Compound  Symmetry  Case  Theory  Remark  Result  measured
In2HgTe4  I-42m, #121  geometry from r2SCAN plus rVV10 nonlocal correlation  r²SCAN with spin-orbit coupling  by independent particles and with the shift to HSE06's gap, at long wavelengths  refractive index (RI) 3.13; birefringence 0.0243  -
hexagonal LaBr3  -  -  optB88-vdW  -  ΔEf -2.1 eV per atom  formation enthalpy = -208 kcal/mol (298 K)
Li2BeF4  R-3  -  vdW-DF3-opt2  -  cell length a 13.335 Å; unit-cell edge length c 8.927 Å  a = 13.281, c = 8.888 Å (X-ray diffraction)
monoclinic NaSbS2  C2/c, #15  -  r²SCAN+D4  -  calculated min. direct gap 1.15 eV  NaSbS2 (alloy, Fm-3m): smallest direct gap = 2.0 eV (film, optical absorption)